| Crystal | Symmetry | System | Theory | Remark | Result | measured |
|---|---|---|---|---|---|---|
| alpha-quartz SiO2 | - | uniaxially strained by +1.5% along [0001] | DFT-PBEsol | - | computed band gap E_g 5.67 eV | unstrained SiO2 (α-quartz, P3121): band gap 8.9 eV |
| Ca4PI5 | I4/mmm | - | PBE+D3(BJ) | - | hole eff. mass (directional harmonic avg.) 0.778 m0 | - |
| Mg3Al2N4 | C2/c | uniaxially strained by +2.4% along [100] | DFT (LDA) | doubtful | hole eff. mass (directional harmonic avg.) 1.587 m0 | - |
| FeCoPtNi | Pmm2 | - | DFT-PBEsol | - | enthalpy of formation -0.06 eV/atom | - |
| YSc2N3 | C2/m | - | PET-OMat-S+D3(BJ) (machine-learned potential) | - | enthalpy of formation -2.02 eV/atom | - |
| GeSi3O8 | C2/m | -1% biaxial strain in the (010) plane | DFT-r2SCAN | - | V/N 8.0 Å3/atom | - |
| MgMnF4 | Cmmm | uniaxially strained by +3% along [010] | PET-OMat-S (machine-learned potential) | - | V/N 12.9 Å3/atom | - |
| rock-salt ScSb | Fm-3m | -1% uniaxial strain along [001] | DFT (LDA) | - | V/N 23.6 Å3/atom | unstrained ScSb (Fm-3m): volume 25.14 Å³/atom (diffraction) |
| Ba2HfZrO6 | Fm-3m | biaxial ε_∥ = +1%, (001) plane | DFT-r2SCAN | - | hole eff. mass (directional harmonic avg.) 1.216 m0 | - |
| PbGeMo2Te6 | R3 | biaxial ε_∥ = +1%, (0001) plane | rev-vdW-DF2 | - | length of lattice vector a 7.317 Å; unit-cell edge length c 19.41 Å; calculated density 6.851 g/cm³; mean nearest-neighbor separation 2.777 Å; minimum distance from Pb to its nearest neighbors 3.111 Å; largest Pb–ligand distance in the first coordination shell 3.661 Å | - |
| Hf3Ti2NbN6 | Amm2 | - | DFT-PBEsol | - | enthalpy of formation -1.76 eV/atom | - |
| Zr3Ag | Pm-3m | biaxial ε_∥ = -1%, (001) plane | MACE-MPA-0 (machine-learned potential) | - | energy relative to the unstrained structure 0.702 meV/atom; mean in-plane stress σ_∥ (positive = tensile) -0.548 GPa | - |